PET-OMat-S+D3(BJ) (machine-learned potential) run on CdHgSTe [P3m1], (0001) biaxial strain, ε = +1.6% finished: wavenumber of the lowest-lying optical phonon at the Brillouin zone centre (negative if imaginary) = 17.54 cm⁻¹
GFN1-xTB (tight binding) run on Ga4AlSbAs4 [I-4m2] finished: elastic tensor component C44 = 33.05 GPa, ν_VRH = 0.302, empirical Vickers hardness estimate = 3.955 GPa, longitudinal acoustic velocity (polycrystalline average) = 4.334 km/s, isotropic aggregate VS = 2.306 km/s, elastic-constant Debye temperature TD = 264.1 K
HSE06@PBE run on spinel sodium tungstate, (001) biaxial strain, ε = +0.8% finished: calculated band gap = 6.44 eV
r2SCAN meta-GGA run on ilmenite-type manganese metagermanate [R-3], under 5 GPa finished: conduction-band effective mass = 0.34 m₀
r2SCAN meta-GGA run on L12 FePt3 [Pm-3m] (remark: not the ground state) finished: magnetization M = 1.18 Bohr magnetons per atom [experiment: FePt3 (disordered fcc, Fm-3m): saturation moment per atom = 1 μB (disordered by cold working, low temperature)]
GGA-PBE run on Rb2NiTe2 [Immm], +1.5% shear strain between [100] and [010] finished: elastic strain energy = 0.328 meV/atom, shear stress = 0.201 GPa
DFT-LDA run on cubic cobalt hexafluorozirconate finished: mean density of states in a window of roughly ±0.2 eV centred on EF = 0.924 states/eV per atom, near-EF spin polarization = -100 %, maximum spin magnetic moment on a single atom = 2.670 μB
GGA-PBEsol run on beta-molybdenum digermanide [I4/mmm] finished: cell volume per atom = 14.9 Å³/atom [experiment: MoGe2 (Pnma): volume = 15.65 Å³/atom (diffraction)]